Relaxed structures from a DFT study of Y on C's site in Si2CN4 (Aea2)

They can include metastable forms and reference structures, such as a clean host or a free molecule. Learned potentials proposed many of the starting structures, and made any amorphous part.

A periodic cell (C11N48Si24Y, charge +1), relaxed in DD-RSH-CAM:
84
Lattice="10.9346 0 0 5.4673 -6.963 -7.2743 5.4673 6.963 -7.2743" pbc="T T T"
C 16.379 0.032 -14.31
C 19.119 0.035 -11.855
N 18.943 1.211 -11.906
N 13.882 -1.204 -11.849
N 19.281 -1.141 -11.752
C 13.678 -0.033 -11.819
N 13.487 1.142 -11.731
Si 7.658 -4.136 -9.667
Si 8.751 4.085 -9.66
Si 14.243 4.214 -9.656
Si 13.067 -4.068 -9.647
Si 15.887 -2.871 -9.621
Si 10.345 -2.752 -9.629
Si 11.513 2.849 -9.624
Si 16.926 2.808 -9.619
N 16.289 -1.215 -9.403
N 10.625 -1.1 -9.402
C 16.387 -0.021 -9.412
C 10.925 0.054 -9.391
N 16.481 1.18 -9.383
N 11.223 1.21 -9.332
N 17.049 -3.977 -8.908
N 11.589 -3.678 -8.876
N 8.843 -3.2 -8.873
N 14.354 -3.213 -8.891
N 7.521 3.156 -8.888
N 13.023 3.31 -8.875
N 10.259 3.797 -8.894
N 15.818 3.998 -8.905
N 16.433 -6.303 -7.496
Si 5.913 -4.596 -7.242
Si 11.423 -4.101 -7.222
Si 8.605 -2.879 -7.192
Si 14.227 -2.833 -7.213
Si 7.643 2.819 -7.197
Si 13.236 2.893 -7.209
Si 10.416 4.163 -7.219
Si 15.956 4.539 -7.151
N 5.52 6.171 -7.139
N 11.105 -5.754 -7.031
N 14.011 -1.137 -7.016
C 8.047 -0.046 -6.972
C 13.805 0.046 -7.034
N 7.876 1.14 -6.962
N 13.601 1.23 -7.013
N 10.712 5.817 -7.019
N 8.216 -1.233 -6.932
N 7.449 -3.978 -6.484
N 12.916 -3.681 -6.462
N 15.688 -3.437 -6.478
N 10.166 -3.19 -6.462
N 11.684 3.239 -6.481
N 6.17 3.377 -6.459
N 8.93 3.714 -6.458
N 14.415 3.936 -6.474
Si 4.964 -2.874 -4.854
Si 7.661 -4.209 -4.787
Si 13.13 -4.12 -4.813
Si 10.383 -2.851 -4.808
Si 5.953 2.855 -4.828
Si 11.483 2.866 -4.829
Si 8.727 4.121 -4.797
Si 14.2 4.215 -4.791
N 5.297 -1.195 -4.728
C 5.447 -0.005 -4.736
C 10.951 -0.001 -4.701
N 5.59 1.185 -4.705
N 11.143 1.169 -4.654
N 10.79 -1.184 -4.505
N 3.447 -3.198 -4.054
N 12.971 3.22 -4.054
N 6.181 -3.767 -4.021
N 11.625 -3.759 -4.024
N 8.885 -3.192 -4.039
N 7.471 3.197 -4.046
N 10.232 3.725 -4.028
N 4.746 3.792 -4.015
C 2.818 -0.021 -2.261
N 2.625 1.147 -2.301
N 2.745 -1.228 -2.181
N 8.707 -1.02 -2.224
C 8.198 0.088 -2.197
N 7.813 1.197 -2.149
Y 11.16 -0.527 -1.983

A periodic cell (C11N48Si24Y, net moment 1 μB), relaxed in DD-RSH-CAM with forces of up to 0.11 eV/Å left:
84
Lattice="10.9346 0 0 5.4673 -6.963 -7.2743 5.4673 6.963 -7.2743" pbc="T T T"
C 16.403 -0.005 -14.354
Y 10.854 -0.034 -12.644
N 19.545 -1.141 -11.954
C 13.659 -0.001 -11.951
N 13.197 1.116 -12.009
N 13.965 -1.142 -11.872
C 19.108 -0.015 -11.917
N 18.854 1.144 -11.871
Si 13.175 -4.152 -9.695
Si 7.675 -4.13 -9.694
Si 10.432 -2.866 -9.716
Si 15.881 -2.811 -9.703
Si 16.911 2.835 -9.683
Si 11.442 2.859 -9.708
Si 14.202 4.133 -9.684
Si 8.694 4.152 -9.687
N 10.805 -1.187 -9.632
C 10.94 -0.001 -9.564
N 11.071 1.185 -9.595
N 16.21 -1.167 -9.524
C 16.392 0.011 -9.532
N 16.574 1.186 -9.517
N 11.666 -3.764 -8.931
N 17.129 -3.702 -8.94
N 8.934 -3.206 -8.949
N 14.383 -3.189 -8.935
N 7.488 3.192 -8.934
N 12.94 3.201 -8.949
N 15.684 3.744 -8.927
N 10.206 3.764 -8.935
Si 11.484 -4.158 -7.268
Si 5.948 -4.018 -7.259
Si 8.765 -2.814 -7.284
Si 14.177 -2.786 -7.275
Si 7.679 2.778 -7.274
Si 13.115 2.814 -7.282
Si 10.386 4.147 -7.268
Si 15.938 4.117 -7.223
N 11.119 -5.79 -7.05
N 8.465 -1.176 -7.091
N 13.641 -1.199 -7.106
C 8.336 0.007 -7.124
C 13.537 -0.013 -7.12
N 8.238 1.19 -7.128
N 13.4 1.166 -7.102
N 10.752 5.782 -7.056
N 5.232 -5.455 -6.843
N 5.538 5.571 -6.763
N 12.99 -3.793 -6.509
N 7.507 -3.699 -6.528
N 10.256 -3.214 -6.513
N 15.708 -2.951 -6.512
N 6.152 2.935 -6.536
N 11.612 3.2 -6.516
N 14.36 3.691 -6.522
N 8.877 3.785 -6.517
Si 7.627 -4.117 -4.878
Si 6.039 2.76 -4.851
Si 8.752 4.135 -4.853
Si 14.237 4.094 -4.883
Si 13.106 -4.131 -4.841
Si 4.894 -2.751 -4.825
Si 10.383 -2.822 -4.844
Si 11.476 2.811 -4.848
N 10.665 -1.169 -4.63
C 10.925 -0.004 -4.643
N 11.184 1.161 -4.623
C 5.474 0.003 -4.462
N 5.164 -1.146 -4.426
N 5.784 1.15 -4.426
N 6.133 -3.729 -4.104
N 11.621 -3.744 -4.085
N 8.892 -3.268 -4.083
N 3.415 -3.237 -4.076
N 7.513 3.245 -4.08
N 12.972 3.242 -4.088
N 4.79 3.706 -4.1
N 10.241 3.746 -4.093
N 8.357 -1.19 -2.25
C 8.22 -0.006 -2.252
N 2.881 -1.172 -2.223
C 2.701 0.006 -2.229
N 2.536 1.189 -2.21
N 8.06 1.176 -2.235

A periodic cell (C11N48Si24Y, charge -1), relaxed in DD-RSH-CAM with forces of up to 0.11 eV/Å left:
84
Lattice="10.9346 0 0 5.4673 -6.963 -7.2743 5.4673 6.963 -7.2743" pbc="T T T"
C 16.419 0.009 -14.365
N 19.04 1.17 -12.065
C 13.667 0.031 -11.953
N 13.841 -1.15 -11.928
N 13.511 1.211 -11.918
C 19.141 0.012 -11.637
N 19.336 -1.122 -11.421
Si 7.733 -4.021 -9.779
Si 11.438 2.827 -9.769
Si 13.202 -4.126 -9.693
Si 10.465 -2.805 -9.742
Si 15.93 -2.762 -9.715
N 10.952 1.207 -9.689
Si 16.953 2.887 -9.689
Si 14.186 4.079 -9.697
Si 8.748 4.232 -9.725
C 10.931 0.015 -9.613
N 10.9 -1.174 -9.512
N 16.138 -1.089 -9.503
C 16.405 0.069 -9.511
N 16.669 1.234 -9.486
N 17.194 -3.632 -8.981
N 8.981 -3.154 -8.953
N 14.431 -3.194 -8.951
N 12.951 3.124 -8.972
N 7.52 3.288 -8.958
N 10.249 3.803 -8.971
N 11.694 -3.757 -8.949
N 15.685 3.773 -8.912
N 12.792 0.863 -7.423
Si 6.032 -4.174 -7.314
Si 11.509 -4.13 -7.285
Si 8.79 -2.773 -7.296
Si 14.262 -2.828 -7.28
Si 13.028 2.542 -7.323
Si 7.689 2.869 -7.298
Si 10.42 4.147 -7.298
C 13.305 -0.189 -7.217
N 8.092 1.229 -7.155
Si 15.643 3.836 -7.164
N 11.159 -5.778 -7.07
N 5.571 -5.713 -7.123
N 8.508 -1.116 -7.068
C 8.295 0.055 -7.13
N 10.788 5.794 -7.07
N 13.777 -1.255 -6.98
Y 14.75 -6.584 -6.887
N 13.057 -3.858 -6.546
N 7.561 -3.691 -6.545
N 10.307 -3.161 -6.521
N 15.773 -3.076 -6.55
N 6.203 3.187 -6.517
N 11.624 3.199 -6.545
N 8.916 3.805 -6.531
N 14.4 2.888 -6.445
N 15.066 5.209 -6.364
Si 14.36 4.182 -5.078
Si 7.691 -4.113 -4.902
Si 4.963 -2.771 -4.885
Si 10.434 -2.765 -4.851
Si 11.533 2.896 -4.855
Si 8.769 4.184 -4.86
Si 13.172 -4.138 -4.839
Si 6.069 2.809 -4.844
N 5.251 -1.144 -4.553
N 10.752 -1.118 -4.616
C 5.543 0.008 -4.601
C 10.972 0.061 -4.635
N 5.863 1.153 -4.582
N 11.18 1.233 -4.608
N 13.023 3.343 -4.159
N 6.202 -3.698 -4.131
N 11.667 -3.716 -4.094
N 3.459 -3.178 -4.109
N 8.931 -3.187 -4.097
N 7.587 3.186 -4.087
N 4.828 3.707 -4.094
N 10.28 3.833 -4.114
C 2.775 0.096 -2.304
N 2.615 1.272 -2.334
N 8.329 -1.195 -2.245
N 2.953 -1.091 -2.249
C 8.193 -0.017 -2.232
N 8.116 1.174 -2.023

A periodic cell (C11N48Si24Y, net moment 1 μB), relaxed in DD-RSH-CAM:
84
Lattice="10.9346 0 0 5.4673 -6.963 -7.2743 5.4673 6.963 -7.2743" pbc="T T T"
C 16.438 -0.006 -14.367
Y 20.016 0.314 -14.139
N 19.032 1.164 -12.085
C 13.671 0.023 -11.962
N 13.505 1.204 -11.954
N 13.845 -1.157 -11.926
C 19.129 0.011 -11.624
N 19.324 -1.125 -11.433
Si 7.746 -4.024 -9.782
Si 11.443 2.821 -9.767
Si 13.204 -4.13 -9.699
Si 10.476 -2.802 -9.748
Si 15.924 -2.749 -9.73
N 10.963 1.204 -9.682
Si 16.955 2.888 -9.691
Si 14.189 4.073 -9.701
Si 8.752 4.226 -9.722
C 10.94 0.012 -9.608
N 10.907 -1.177 -9.51
N 16.145 -1.088 -9.497
C 16.404 0.073 -9.509
N 16.661 1.238 -9.488
N 11.698 -3.764 -8.954
N 17.198 -3.621 -8.986
N 8.99 -3.154 -8.961
N 14.436 -3.2 -8.955
N 12.956 3.124 -8.973
N 7.521 3.288 -8.958
N 10.254 3.8 -8.974
N 15.69 3.784 -8.916
N 12.835 0.865 -7.412
Si 11.513 -4.14 -7.291
Si 6.068 -4.048 -7.325
Si 8.814 -2.761 -7.306
Si 14.247 -2.831 -7.29
Si 13.032 2.547 -7.324
Si 7.689 2.867 -7.3
Si 10.421 4.135 -7.299
C 13.337 -0.189 -7.207
Si 15.653 3.853 -7.175
N 11.214 -5.797 -7.071
N 8.508 -1.119 -7.064
C 8.291 0.054 -7.126
N 8.079 1.224 -7.15
N 10.799 5.782 -7.069
N 5.444 -5.582 -7.025
N 13.802 -1.26 -6.969
N 7.577 -3.693 -6.553
N 13.062 -3.869 -6.55
N 10.312 -3.174 -6.524
N 15.756 -3.118 -6.539
N 6.203 3.203 -6.52
N 11.626 3.19 -6.546
N 8.917 3.801 -6.535
N 14.397 2.932 -6.449
N 15.076 5.246 -6.377
Si 14.361 4.171 -5.076
Si 7.7 -4.117 -4.895
Si 4.963 -2.777 -4.868
Si 10.438 -2.766 -4.855
Si 6.07 2.809 -4.85
Si 11.536 2.884 -4.857
Si 8.771 4.175 -4.865
Si 13.168 -4.132 -4.839
N 5.258 -1.149 -4.591
N 10.753 -1.122 -4.621
C 5.54 0.007 -4.623
C 10.975 0.056 -4.636
N 5.846 1.155 -4.59
N 11.185 1.227 -4.598
N 13.029 3.331 -4.159
N 6.205 -3.708 -4.135
N 11.668 -3.716 -4.096
N 3.46 -3.184 -4.106
N 8.934 -3.188 -4.101
N 7.59 3.175 -4.092
N 4.833 3.719 -4.104
N 10.284 3.828 -4.119
N 2.959 -1.092 -2.256
C 2.767 0.091 -2.289
N 2.574 1.266 -2.277
N 8.334 -1.197 -2.229
C 8.2 -0.019 -2.231
N 8.129 1.171 -2

A periodic cell (C11N48Si24Y, charge +3), relaxed in HSE06 with forces of up to 0.33 eV/Å left:
84
Lattice="10.9346 0 0 5.4673 -6.963 -7.2743 5.4673 6.963 -7.2743" pbc="T T T"
C 16.431 -0.042 -14.3
N 10.879 0.11 -14.015
C 13.665 0.005 -11.901
N 13.509 1.192 -11.935
N 13.828 -1.179 -11.827
N 19.248 -1.177 -11.76
C 19.108 0.015 -11.824
N 18.962 1.203 -11.837
Si 7.667 -4.18 -9.698
Si 13.131 -4.094 -9.701
Si 10.4 -2.846 -9.681
Si 15.826 -2.715 -9.707
Si 11.472 2.757 -9.679
Si 16.924 2.847 -9.696
Si 8.77 4.089 -9.678
Si 14.175 4.109 -9.704
C 10.953 -0.058 -9.418
C 16.43 0.031 -9.416
N 11.172 1.12 -9.438
N 16.522 1.222 -9.441
N 10.74 -1.238 -9.337
N 16.347 -1.172 -9.332
N 11.612 -3.855 -8.951
N 16.996 -3.865 -8.969
N 15.71 3.863 -8.959
N 8.88 -3.274 -8.928
N 14.337 -3.123 -8.932
N 7.487 3.234 -8.929
N 12.976 3.188 -8.918
N 10.253 3.712 -8.92
N 16.178 6.139 -7.475
Si 11.461 -4.191 -7.263
Si 6.003 -3.945 -7.256
Si 8.743 -2.801 -7.278
Si 7.654 2.842 -7.258
Si 10.415 4.109 -7.252
Si 15.847 4.212 -7.282
Si 14.147 -2.77 -7.25
Si 13.162 2.84 -7.235
N 8.352 -1.179 -7.065
C 8.128 0.005 -7.066
N 11.111 -5.814 -6.989
N 13.84 -1.145 -6.966
C 13.734 0.052 -6.99
N 7.897 1.182 -7.017
N 10.824 5.73 -7.031
N 13.635 1.247 -6.949
N 7.493 -3.764 -6.516
N 12.966 -3.78 -6.517
N 10.238 -3.2 -6.531
N 15.665 -3.2 -6.482
N 11.623 3.122 -6.493
N 6.16 3.338 -6.506
N 8.898 3.764 -6.509
N 14.343 3.912 -6.514
Si 10.387 -2.855 -4.868
Si 7.655 -4.156 -4.831
Si 13.133 -4.14 -4.837
Si 4.935 -2.799 -4.796
Si 11.456 2.835 -4.821
Si 5.985 2.854 -4.849
Si 8.719 4.168 -4.849
Si 14.188 4.191 -4.807
N 10.742 -1.163 -4.656
C 5.474 0.02 -4.671
N 5.632 1.209 -4.677
N 5.324 -1.171 -4.615
C 10.892 0.015 -4.623
N 11.012 1.206 -4.343
N 6.152 -3.791 -4.077
N 11.62 -3.744 -4.088
N 3.415 -3.166 -4.08
N 8.873 -3.164 -4.101
N 12.987 3.148 -4.083
N 7.506 3.186 -4.096
N 4.766 3.792 -4.082
N 10.24 3.815 -4.083
N 8.365 -1.151 -2.212
C 2.688 -0.046 -2.151
C 8.167 0.023 -2.229
N 8.288 1.243 -2.16
N 3.058 -1.164 -2.146
N 2.147 1.068 -2.096
Y 10.703 0.707 -1.902

A periodic cell (C11N48Si24Y, charge +1, net moment 2 μB), relaxed in HSE06 with forces of up to 0.42 eV/Å left:
84
Lattice="10.9346 0 0 5.4673 -6.963 -7.2743 5.4673 6.963 -7.2743" pbc="T T T"
C 16.4 -0.002 -14.324
Y 10.909 0.022 -12.449
N 13.155 1.104 -11.968
N 13.965 -1.153 -11.852
N 19.611 -1.11 -11.947
C 13.666 -0.005 -11.922
C 19.119 0.005 -11.909
N 18.852 1.164 -11.85
Si 13.168 -4.155 -9.709
Si 7.673 -4.128 -9.706
Si 10.423 -2.869 -9.719
Si 15.884 -2.821 -9.707
Si 16.904 2.829 -9.702
Si 11.436 2.865 -9.716
Si 14.183 4.129 -9.706
Si 8.693 4.157 -9.704
N 10.839 -1.2 -9.612
N 11.019 1.193 -9.626
N 16.262 -1.187 -9.501
C 10.93 -0.004 -9.541
C 16.393 0.004 -9.511
N 16.523 1.196 -9.49
N 11.647 -3.793 -8.956
N 8.911 -3.167 -8.969
N 14.367 -3.172 -8.959
N 7.49 3.176 -8.959
N 12.95 3.163 -8.968
N 10.213 3.789 -8.954
N 17.103 -3.766 -8.95
N 15.689 3.782 -8.949
Si 11.464 -4.154 -7.282
Si 5.953 -4.076 -7.266
Si 8.742 -2.809 -7.294
Si 14.165 -2.792 -7.293
Si 7.689 2.795 -7.295
Si 13.119 2.811 -7.291
Si 10.396 4.149 -7.28
Si 15.905 4.099 -7.262
N 13.653 -1.202 -7.063
C 8.269 0.005 -7.078
C 13.584 -0.006 -7.076
N 8.191 1.201 -7.072
N 11.076 -5.775 -7.011
N 8.367 -1.188 -7.043
N 13.492 1.187 -7.049
N 10.79 5.771 -7.023
N 5.295 -5.548 -6.773
N 5.615 5.574 -6.736
N 7.51 -3.757 -6.554
N 14.345 3.764 -6.552
N 12.985 -3.814 -6.533
N 10.25 -3.175 -6.539
N 15.7 -3.014 -6.542
N 6.157 3.031 -6.542
N 11.608 3.171 -6.535
N 8.873 3.809 -6.534
Si 7.617 -4.122 -4.89
Si 13.09 -4.113 -4.856
Si 4.888 -2.766 -4.852
Si 10.37 -2.812 -4.862
Si 6.039 2.77 -4.854
Si 11.486 2.804 -4.858
Si 8.772 4.12 -4.86
Si 14.239 4.12 -4.888
N 10.645 -1.17 -4.588
C 10.926 -0.004 -4.609
N 11.205 1.162 -4.586
N 5.168 -1.158 -4.471
C 5.468 0 -4.51
N 5.769 1.157 -4.478
N 6.115 -3.752 -4.122
N 11.597 -3.756 -4.104
N 8.877 -3.268 -4.103
N 3.403 -3.221 -4.099
N 7.52 3.237 -4.1
N 12.981 3.258 -4.104
N 4.805 3.741 -4.122
N 10.26 3.755 -4.106
N 2.852 -1.179 -2.209
N 8.322 -1.206 -2.218
C 2.712 0.012 -2.229
C 8.209 -0.011 -2.238
N 2.585 1.205 -2.21
N 8.081 1.181 -2.221

A periodic cell (C11N48Si24Y, charge -1), relaxed in HSE06:
84
Lattice="10.9346 0 0 5.4673 -6.963 -7.2743 5.4673 6.963 -7.2743" pbc="T T T"
C 10.975 -0.026 -14.372
C 16.34 0.106 -14.427
N 19.017 1.198 -11.997
N 13.777 -1.179 -11.893
C 13.66 0.012 -11.918
N 13.501 1.202 -11.894
Y 9.898 0.423 -11.769
N 9.599 -1.713 -11.228
Si 10.248 -2.758 -9.924
Si 16.903 2.843 -9.763
Si 8.698 4.181 -9.752
Si 7.603 -4.139 -9.717
Si 13.065 -4.06 -9.711
Si 15.832 -2.783 -9.719
Si 11.426 2.802 -9.691
Si 14.16 4.202 -9.709
N 11.015 1.147 -9.614
N 16.276 -1.17 -9.482
C 16.415 0.022 -9.507
N 16.539 1.213 -9.462
C 10.908 -0.01 -9.167
N 17.005 -3.805 -8.957
N 11.57 -3.62 -9.024
N 8.831 -3.231 -8.956
N 14.311 -3.103 -8.977
N 7.463 3.25 -8.994
N 12.938 3.227 -8.958
N 10.207 3.783 -8.976
N 15.669 3.783 -8.968
N 10.716 -1.149 -8.922
Si 11.394 -4.009 -7.364
Si 7.692 2.822 -7.351
Si 5.933 -4.134 -7.282
Si 8.661 -2.796 -7.322
Si 14.136 -2.757 -7.295
N 8.225 1.215 -7.261
Si 13.122 2.906 -7.266
Si 15.89 4.077 -7.29
Si 10.377 4.236 -7.315
N 11.007 -5.67 -7.182
C 8.201 0.016 -7.173
N 8.186 -1.179 -7.053
C 13.679 0.084 -7.051
N 5.417 5.748 -7.131
N 10.719 5.872 -7.097
N 13.927 -1.087 -7.041
N 13.439 1.261 -7.019
N 5.543 -5.791 -6.861
N 12.879 -3.651 -6.571
N 6.167 3.092 -6.56
N 11.605 3.287 -6.551
N 8.867 3.825 -6.563
N 7.446 -3.778 -6.539
N 15.645 -3.186 -6.539
N 10.157 -3.12 -6.539
N 14.378 3.832 -6.5
N 6.358 0.839 -4.991
Si 13.091 -4.217 -4.908
Si 7.628 -4.132 -4.868
Si 4.864 -2.846 -4.857
Si 10.345 -2.766 -4.874
Si 6.09 2.524 -4.902
Si 11.448 2.891 -4.884
Si 8.701 4.146 -4.882
C 5.84 -0.215 -4.761
C 10.862 0.064 -4.678
N 11.053 1.247 -4.709
Si 14.443 3.878 -4.747
N 10.665 -1.119 -4.602
N 5.367 -1.285 -4.491
N 6.059 -3.912 -4.139
N 11.557 -3.728 -4.142
N 3.341 -3.1 -4.145
N 8.809 -3.127 -4.114
N 7.503 3.185 -4.133
N 12.932 3.242 -4.11
N 10.214 3.825 -4.123
N 4.714 2.875 -4.025
N 8.359 -1.123 -2.153
C 2.666 0.009 -2.199
C 8.161 0.067 -2.179
N 2.363 1.166 -2.196
N 7.973 1.251 -2.151
N 2.943 -1.154 -2.132

A periodic cell (C11N48Si24Y, charge +3), relaxed in DD-RSH-CAM with forces of up to 0.25 eV/Å left:
84
Lattice="10.9346 0 0 5.4673 -6.963 -7.2743 5.4673 6.963 -7.2743" pbc="T T T"
C 16.422 -0.027 -14.321
N 10.884 -0.023 -14.15
C 13.648 0.025 -11.951
N 13.462 1.204 -11.984
N 13.844 -1.148 -11.885
C 19.122 0.006 -11.865
N 18.946 1.184 -11.856
N 19.291 -1.173 -11.832
Si 7.676 -4.172 -9.67
Si 13.135 -4.103 -9.691
Si 10.413 -2.834 -9.682
Si 15.815 -2.735 -9.708
Si 11.451 2.778 -9.671
Si 16.927 2.812 -9.685
Si 8.744 4.093 -9.66
Si 14.178 4.083 -9.691
C 10.941 -0.035 -9.456
N 11.156 1.137 -9.46
N 16.597 1.173 -9.458
N 10.728 -1.209 -9.399
C 16.447 0 -9.432
N 16.315 -1.192 -9.346
N 11.632 -3.814 -8.927
N 17.017 -3.825 -8.921
N 8.904 -3.27 -8.909
N 14.351 -3.155 -8.916
N 7.472 3.237 -8.909
N 12.945 3.211 -8.905
N 10.228 3.723 -8.908
N 15.675 3.737 -8.937
N 16.16 5.966 -7.566
Si 11.483 -4.183 -7.252
Si 6.075 -3.599 -7.26
Si 8.811 -2.767 -7.269
Si 14.134 -2.759 -7.252
Si 15.843 4.138 -7.277
Si 7.658 2.84 -7.246
Si 13.129 2.838 -7.231
Si 10.4 4.13 -7.244
N 8.423 -1.151 -7.087
C 8.196 0.025 -7.089
N 11.148 -5.812 -7.032
N 13.812 -1.142 -7.015
C 13.66 0.041 -7.026
N 7.959 1.189 -7.047
N 13.506 1.218 -6.981
N 10.765 5.761 -7.038
N 12.983 -3.773 -6.495
N 7.517 -3.656 -6.491
N 10.268 -3.203 -6.497
N 15.671 -3.117 -6.465
N 11.613 3.167 -6.469
N 6.163 3.282 -6.487
N 8.89 3.772 -6.495
N 14.345 3.833 -6.493
Si 13.141 -4.155 -4.824
Si 7.648 -4.133 -4.822
Si 10.404 -2.854 -4.833
Si 4.922 -2.773 -4.756
Si 5.984 2.846 -4.827
Si 11.447 2.838 -4.806
Si 8.707 4.182 -4.844
Si 14.184 4.171 -4.806
N 5.282 -1.15 -4.568
N 10.738 -1.159 -4.62
C 5.472 0.028 -4.617
C 10.902 0.012 -4.604
N 5.672 1.2 -4.613
N 11.041 1.197 -4.351
N 6.153 -3.756 -4.063
N 11.636 -3.752 -4.069
N 3.419 -3.19 -4.054
N 8.891 -3.198 -4.081
N 7.496 3.221 -4.074
N 4.75 3.764 -4.065
N 10.214 3.794 -4.069
N 12.964 3.172 -4.046
C 8.184 0.006 -2.255
N 2.987 -1.164 -2.179
N 8.417 -1.155 -2.244
C 2.667 -0.038 -2.163
N 8.277 1.221 -2.176
N 2.157 1.08 -2.091
Y 10.704 0.573 -1.845

A periodic cell (C11N48Si24Y, charge +1, net moment 2 μB), relaxed in DD-RSH-CAM:
84
Lattice="10.9346 0 0 5.4673 -6.963 -7.2743 5.4673 6.963 -7.2743" pbc="T T T"
C 16.4 -0.002 -14.345
Y 10.905 0.028 -12.489
N 19.587 -1.123 -11.979
N 13.167 1.106 -11.999
N 13.923 -1.156 -11.882
C 13.65 -0.007 -11.946
C 19.137 0.001 -11.937
N 18.915 1.164 -11.888
Si 13.165 -4.16 -9.69
Si 7.67 -4.126 -9.689
Si 10.426 -2.868 -9.714
Si 15.874 -2.812 -9.696
Si 16.918 2.822 -9.693
Si 11.434 2.865 -9.714
Si 14.187 4.128 -9.693
Si 8.698 4.166 -9.69
N 10.807 -1.186 -9.65
C 10.93 -0.001 -9.565
N 11.05 1.186 -9.638
N 16.193 -1.167 -9.514
C 16.394 0.006 -9.519
N 16.593 1.18 -9.502
N 8.926 -3.191 -8.953
N 12.934 3.193 -8.953
N 11.655 -3.768 -8.934
N 17.117 -3.714 -8.933
N 14.375 -3.198 -8.937
N 7.484 3.208 -8.938
N 15.677 3.731 -8.93
N 10.207 3.767 -8.935
Si 11.471 -4.155 -7.268
Si 5.962 -4.032 -7.256
Si 8.758 -2.804 -7.285
Si 14.171 -2.79 -7.281
Si 7.686 2.794 -7.283
Si 13.098 2.806 -7.286
Si 10.388 4.153 -7.269
Si 15.894 4.046 -7.249
N 8.447 -1.168 -7.085
N 13.68 -1.193 -7.096
C 8.297 0.012 -7.111
C 13.558 -0.01 -7.111
N 8.171 1.194 -7.106
N 13.411 1.169 -7.095
N 11.119 -5.789 -7.038
N 10.746 5.785 -7.045
N 5.339 -5.517 -6.785
N 5.556 5.538 -6.758
N 12.979 -3.785 -6.514
N 7.507 -3.703 -6.529
N 10.247 -3.203 -6.516
N 15.694 -3.015 -6.517
N 6.166 3.027 -6.517
N 11.609 3.199 -6.515
N 14.349 3.703 -6.529
N 8.88 3.785 -6.513
Si 7.627 -4.112 -4.88
Si 14.226 4.101 -4.877
Si 13.106 -4.112 -4.847
Si 4.89 -2.757 -4.834
Si 10.383 -2.818 -4.848
Si 6.035 2.765 -4.836
Si 11.472 2.807 -4.847
Si 8.758 4.115 -4.846
N 10.675 -1.171 -4.616
C 10.926 -0.005 -4.633
N 11.176 1.162 -4.616
N 5.186 -1.152 -4.474
C 5.469 0.002 -4.51
N 5.754 1.155 -4.482
N 11.616 -3.755 -4.089
N 6.127 -3.738 -4.114
N 8.89 -3.269 -4.085
N 3.41 -3.22 -4.079
N 7.513 3.231 -4.078
N 12.967 3.25 -4.085
N 4.791 3.732 -4.11
N 10.244 3.749 -4.088
N 2.891 -1.161 -2.218
N 8.377 -1.195 -2.221
C 2.705 0.016 -2.227
C 8.216 -0.013 -2.239
N 2.53 1.196 -2.201
N 8.043 1.167 -2.226

A periodic cell (C11N48Si24Y, charge -1), relaxed in DD-RSH-CAM:
84
Lattice="10.9346 0 0 5.4673 -6.963 -7.2743 5.4673 6.963 -7.2743" pbc="T T T"
C 10.942 -0.019 -14.359
C 16.359 0.096 -14.429
N 19.03 1.248 -11.974
N 13.817 -1.168 -11.918
C 13.651 0.01 -11.94
N 13.44 1.185 -11.921
Y 9.856 0.374 -11.738
N 9.539 -1.753 -11.213
Si 10.242 -2.779 -9.927
Si 16.913 2.85 -9.751
Si 7.598 -4.152 -9.695
Si 13.067 -4.067 -9.705
Si 15.831 -2.779 -9.709
Si 11.431 2.824 -9.687
Si 8.705 4.193 -9.735
Si 14.17 4.199 -9.701
N 11.028 1.17 -9.636
N 16.228 -1.15 -9.503
C 16.403 0.031 -9.527
N 16.56 1.211 -9.492
C 10.932 0.009 -9.213
N 11.578 -3.621 -9.008
N 14.32 -3.132 -8.963
N 10.74 -1.126 -9.002
N 7.468 3.264 -8.98
N 10.208 3.786 -8.958
N 17.016 -3.774 -8.936
N 8.84 -3.257 -8.943
N 12.936 3.249 -8.944
N 15.672 3.774 -8.947
Si 11.404 -4.02 -7.352
Si 5.933 -4.126 -7.269
Si 8.67 -2.805 -7.317
Si 14.138 -2.762 -7.29
N 8.181 1.207 -7.264
Si 7.698 2.827 -7.342
Si 13.117 2.888 -7.264
Si 15.884 4.078 -7.272
Si 10.388 4.232 -7.301
N 11.051 -5.69 -7.184
C 8.206 0.015 -7.189
N 8.241 -1.173 -7.089
N 13.932 -1.089 -7.077
C 13.664 0.068 -7.088
N 13.4 1.233 -7.066
N 5.336 5.766 -7.097
N 10.714 5.873 -7.101
N 5.555 -5.791 -6.877
N 12.877 -3.633 -6.554
N 7.439 -3.756 -6.524
N 10.154 -3.152 -6.528
N 15.637 -3.196 -6.526
N 6.185 3.125 -6.544
N 11.617 3.29 -6.533
N 8.887 3.804 -6.547
N 14.386 3.773 -6.484
N 6.343 0.862 -4.993
Si 13.104 -4.176 -4.889
Si 7.628 -4.129 -4.86
Si 4.872 -2.83 -4.853
Si 10.348 -2.774 -4.87
Si 6.107 2.542 -4.896
Si 11.447 2.869 -4.873
Si 8.715 4.148 -4.873
C 5.829 -0.19 -4.791
C 10.841 0.056 -4.705
N 11.042 1.23 -4.726
Si 14.429 3.836 -4.736
N 5.358 -1.257 -4.558
N 10.63 -1.117 -4.647
N 6.079 -3.859 -4.12
N 11.577 -3.691 -4.12
N 8.83 -3.162 -4.096
N 3.361 -3.077 -4.124
N 7.509 3.203 -4.121
N 12.932 3.187 -4.093
N 10.22 3.808 -4.107
N 4.738 2.889 -4.018
N 8.383 -1.118 -2.191
C 2.658 0.01 -2.178
C 8.165 0.061 -2.211
N 2.339 1.155 -2.159
N 7.956 1.234 -2.185
N 2.95 -1.142 -2.132
